At the MACE-MPA-0 (machine-learned potential) level, AgAuBi2 (Immm, orthorhombic) shows a volume of 26.4 Å3/atom. At the rigid-ion Morse (force field) level, MnTiO3 (R3c, rhombohedral) (at 4 GPa) shows a volume of 10.5 Å3/atom. Measurements on MnTiO3 (R-3) at ambient pressure find a volume of 10.89 Å³/atom (diffraction). At the GFN1-xTB (tight binding) level, BN (P-6m2, hexagonal) shows a volume of 9.3 Å3/atom. In the lab, BN (F-43m) shows a volume of 5.91 Å³/atom (diffraction). At the SevenNet-l3i5 (machine-learned potential) level, PdSe (Fm-3m, cubic) shows a volume of 18.9 Å3/atom. Measurements on PdSe (P42/mbc) find a volume of 19.50 Å³/atom (153 K, diffraction). According to MACE-MPA-0 (machine-learned potential), SrFe2SnO6 (P4/mmm, tetragonal) has a volume of 12.0 Å3/atom. At the PBE level, MnGeN2 (P3m1) (remark: not the ground state) shows a volume of 11.3 Å3/atom. At the PET-MAD-S 1.6+D3(BJ) (machine-learned potential) level, CdSnO2 (P4/nmm) shows a volume of 15.9 Å3/atom. According to PBEsol, ordered W0.6Mo0.4Si2 (C2/m, monoclinic) (-0.5% uniaxial strain along [001]) has a volume of 13.3 Å3/atom.